With HISS, we obtain for TaPd6Al in #123 a DOS within ~0.4 eV of EF of 0.148 states/eV per atom.

Calculations on neutral Ne_i in BaAu6Si8 in #148 (simulation box of 30 atoms) with GGA-PBEsol yield a DOS within ~0.4 eV of EF of 0.334 states/eV per atom.

With r2SCAN+D3(BJ)-ATM, we obtain for Ir_Rh (site 3 of 3) in LaRh3 in #12 (site fraction 1/27) a DOS within ~0.4 eV of EF of 0.910 states/eV per atom.

Calculations on Sc_Nb in NbVGe2Sb2 in #99 (site fraction 1/4) with HSE yield a DOS within ~0.4 eV of EF of 0.266 states/eV per atom.

Calculations on Rh8PbGe5Si2 in P1 (close pair) with HISS yield a DOS within ~0.4 eV of EF of 0.261 states/eV per atom.

Calculations on Ag4Cu in #123 with WC yield a DOS within ~0.4 eV of EF of 0.268 states/eV per atom.

With LDA, we obtain for L10 CoPt in #123 a DOS within ~0.4 eV of EF of 1.268 states/eV per atom, a spin polarization ratio near the Fermi energy of -47.97 % and a maximum local spin moment of 1.745 Bohr magnetons. Measurements on it find an ordered moment of 1.7 μB (for Co, on a powder).

With WC, we obtain for ordered Pt2CuIn0.5Ga0.5 in #139 a DOS within ~0.4 eV of EF of 0.247 states/eV per atom and a mixing energy relative to Pt2CuGa and Pt2CuIn in the P4/mmm structure of 19.19 meV/atom.

With GGA-PBEsol, we obtain for Zn substituting for Pt in PtAu3 in Pmm2 (1 in 8) a DOS within ~0.4 eV of EF of 0.403 states/eV per atom.

With SCAN, we obtain for Ta2Nb2Mn in #139 a DOS within ~0.4 eV of EF of 0.831 states/eV per atom.

With vdW-DF-C09, we obtain for Ni6TiGe4 in P-6m2 a DOS within ~0.4 eV of EF of 0.598 states/eV per atom.

Calculations on Cu3Au-type MnNi3 with TM yield a DOS within ~0.4 eV of EF of 0.910 states/eV per atom, a spin polarization ratio near the Fermi energy of 4.17 % and a maximum local spin moment of 3.353 Bohr magnetons. When MnNi3 (Pm-3m) is measured, the ordered moment is 3.2 μB (for Mn, ordered alloy).

Calculations on Zn substituting for Co in CsCo2Se2 in I4/mmm (10% Zn) with r2SCAN+rVV10 yield a DOS within ~0.4 eV of EF of 0.291 states/eV per atom, a spin polarization ratio near the Fermi energy of -70.53 %, a total magnetic moment per cell of 22 Bohr magnetons and a maximum local spin moment of 2.224 Bohr magnetons.

Calculations on Ge_C (site 2 of 8) in WSi7C8 in #6 (site fraction 1/16) with HSE yield a DOS within ~0.4 eV of EF of 0.091 states/eV per atom.

Calculations on Cd2Sn2As3P in Fmm2 with MS-PBEl yield a DOS within ~0.4 eV of EF of 0.089 states/eV per atom and a mixing energy relative to CdSnAs2 and CdSnP2 in the P-4m2 structure of 2.686 meV/atom.

Calculations on neutral Va_In (next to 3 Ag, 12 Cu and 1 In) in AgCu8In3 in #8 (simulation box of 36 atoms) with HSE yield a DOS within ~0.4 eV of EF of 0.294 states/eV per atom.

Calculations on Mg_Sc in Sc2IrCo in #123 (site fraction 1/16) with r²SCAN yield a DOS within ~0.4 eV of EF of 0.451 states/eV per atom, a spin polarization ratio near the Fermi energy of -13.19 %, a total magnetic moment per cell of 2.612 Bohr magnetons and a maximum local spin moment of 1.211 Bohr magnetons.

Calculations on Sn substituting for Si (next to 6 Ni and 2 Si) in PtNi3Si4 in P21/m (1 in 16) with HISS yield a DOS within ~0.4 eV of EF of 0.189 states/eV per atom.

With GGA-PBEsol, we obtain for Ga substituting for In in Mg8Ag2In in Imm2 (1 in 4) a DOS within ~0.4 eV of EF of 0.328 states/eV per atom.

Calculations on neutral Cu_Au (next to 1 Au, 1 Cu and 6 Sn) in CoAu2CuSn4 in #156 (simulation box of 32 atoms) with rMS-RPBEl yield a DOS within ~0.4 eV of EF of 0.465 states/eV per atom.

With r2SCAN+SOC, we obtain for Zn_In (site 1 of 3) in CoIn6 in #123 (site fraction 1/24) a DOS within ~0.4 eV of EF of 0.547 states/eV per atom.

With r2SCAN-L, we obtain for a neutral W vacancy (site 2 of 2) in W2Mo3AlN6 in P3m1 (48-atom cell) a DOS within ~0.4 eV of EF of 0.525 states/eV per atom.

Calculations on Sn_Ti (site 3 of 3) in Ti2Se3 in #148 (dopant: Sn, 6.25%) with GGA-PBEsol yield a DOS within ~0.4 eV of EF of 0.630 states/eV per atom.

With GGA-PBEsol, we obtain for Fe substituting for Ir in MgScIrNi in F-43m (1 in 8) a DOS within ~0.4 eV of EF of 0.522 states/eV per atom.